Simulation summary

Formula; Space group; System; experiment; Functional; Remark; Result
zinc-blende ZnSe; F-43m; -1.6% uniaxial strain along [001]; "unstrained ZnSe (F-43m): shear modulus = 29 GPa (polycrystal, 298 K), Young's modulus = 70.97 GPa, longitudinal speed of sound = 4.58 km/s; unstrained ZnSe (zinc blende, F-43m): Poisson's ratio = 0.28"; PBEsol; -; "G_Hill 28.66 GPa; VRH-averaged elastic modulus E 75.25 GPa; elastic strain energy 0.990 meV/atom; ν_VRH 0.313; longitudinal wave velocity of the polycrystalline aggregate 4.415 km/s"
HfNbN₂; P6̄m2; -; -; r²SCAN; without LO-TO splitting; ω_max(Γ) 642 1/cm
Y₂C; R3̄m; -3% uniaxial strain along [0001]; -; PET-OMat-S (machine-learned potential); -; "elastic strain energy 5.503 meV/atom; uniaxial normal stress (compression negative) -2.706 GPa"
β-MgPd₃; -; -; -; rev-vdW-DF2; -; calculated electronic band gap 0.00 eV
wurtzite HgSe; -; -; HgSe (F-43m): Poisson's ratio = 0.361 (isotropic average of measured elastic constants), Debye temperature = 151 K (from elastic constants, 10 MHz pulse-echo elastic constants); PBEsol; -; "elastic tensor component C44 11.79 GPa; ν_VRH 0.374; longitudinal wave velocity of the polycrystalline aggregate 2.951 km/s; vt (polycrystal) 1.323 km/s; Debye temperature from elastic constants 144.5 K"
ordered Ge₀.₅Si₀.₅C; P4̄m2; -; -; PBEsol; -; "elastic tensor component C33 351.0 GPa; elastic tensor component C44 213.5 GPa; ν_VRH 0.177; theoretical Vickers hardness (Hv, empirical model) 25.32 GPa; longitudinal wave velocity of the polycrystalline aggregate 9.566 km/s; vt (polycrystal) 5.993 km/s"
CuZnP; F4̄3m; -; -; PET-OMat-S (machine-learned potential); -; formation energy from the elements -0.08 eV per atom
L12 ScAl₃; Pm3̄m; -; shear modulus = 68.4 GPa (polycrystal, ultrasonic pulse echo), Young's modulus = 166 GPa (L1_2, 298 K); PBEsol; -; "density of states N(E) averaged over approximately EF ± 0.4 eV 0.329 states/eV per atom; G_Hill 75.44 GPa; VRH-averaged elastic modulus E 177.7 GPa; elastic tensor component C11 189.7 GPa; elastic tensor component C12 43.11 GPa; elastic tensor component C44 76.92 GPa"
NaCl; -; -; band gap = 8.5 eV; GW (G0W0@LDA); -; calculated electronic band gap 8.08 eV
YLu₂B₆; R3̄m; -; -; PET-OMAD-S (machine-learned potential); -; formation energy from the elements -0.62 eV per atom
bcc V; -; at 6 GPa; V (Im-3m) at ambient pressure: bulk modulus = 154 GPa (single crystal, 298 K, from single-crystal elastic constants); PBEsol; -; B0 220 GPa
GeSi3; P-4m2; -; -; LDA; -; calculated min. direct gap 0.532 eV
Sc2InN3; I4/mmm; -; -; PBEsol; -; "elastic tensor component C33 336.7 GPa; elastic tensor component C44 137.3 GPa; ν_VRH 0.229; longitudinal wave velocity of the polycrystalline aggregate 8.014 km/s; vt (polycrystal) 4.751 km/s; Debye temperature from elastic constants 690.3 K"
NaCl-type SrS; -; +4.5% shear strain between [001] and [110]; -; PBE+D3; doubtful; electron effective mass m* 0.41 m0
TiMoGe; R3m; -; -; MACE-MPA-0 (machine-learned potential); "doubtful: it relaxed to a cell whose proportions differ from the given one's by over 8%; without LO-TO splitting"; ω_max(Γ) 215 1/cm
NiSi₃P₄; I4̄2m; -; -; PBEsol; -; calculated electronic band gap 0.27 eV